Formula & Symmetry & System & Theory & Calculated E$_{g}$ [eV] & experimental value \\
\hline
MoF$_{3}$ & R-3c & - & PBE & 1.7 & - \\
BeO & F-43m & - & GW (G0W0@PBE) & 9.4 & BeO (wurtzite, P63mc): band gap 10.6 eV \\
WSSe & - & two-dimensional structure & RPBE & 1.7 & - \\
InGaScAlO6 & R3 & +1% uniaxial strain along [0001], other dimensions held & PBEsol & 3.0 & - \\